Computed values

| formula | symmetry | system | functional | remark | result | experiment |
|---|---|---|---|---|---|---|
| ω-titanium | - | ε_[0001] = -0.75%, uniaxial | PET-MAD-S 1.6 (machine-learned potential) | without LO-TO splitting | highest-frequency Γ mode without LO–TO splitting 222 cm^-1 | - |
| Pb5 Sn1 Te6 | C2/m, monoclinic | (100) plane strained biaxially by +2.25% | PBEsol | - | strain energy 6.321 meV/atom; mean in-plane normal stress in the tension-positive convention 1.334 GPa | - |
| wurtzite indium phosphide | - | ε_[1-100] = +1.5%, uniaxial | GFN1-xTB (tight binding) | - | mean atomic volume 27 Å3/atom | unstrained InP (F-43m): volume = 25.27 Å³/atom (diffraction) |
| Pt4 Si1 Sn3 Ti4 | P-43m, cubic | - | PET-OMAD-S (machine-learned potential) | - | v_t (polycrystal) 2.424 km s⁻¹; elastic-constant Debye temperature T_D 304.7 K | - |
| Au2 Ba1 Sn2 | I4/mmm, tetragonal | +1.5% [110]/[001] shear strain | r2SCAN | - | lowest zone-center optical phonon frequency (negative if imaginary) 42.45 cm^-1 | - |
| B1 Co2 Ge1 La1 | I4mm, tetragonal | - | LDA | - | E_f -0.5 eV atom⁻¹ | - |
| Al1 Ga1 N2 | P3m1, trigonal | - | r2SCAN | - | D_calc 4.743 g cm⁻³; nearest-neighbor distance averaged over all atoms 1.906 Å; a-axis lattice constant 3.145 Å; c 5.096 Å; shortest interatomic distance involving Ga 1.934 Å | - |
| Cd1 Mg1 Te2 | P-4m2, tetragonal | (001) plane strained biaxially by +1.2% | GW (G0W0@r2SCAN) | - | computed band gap 2.6 eV | - |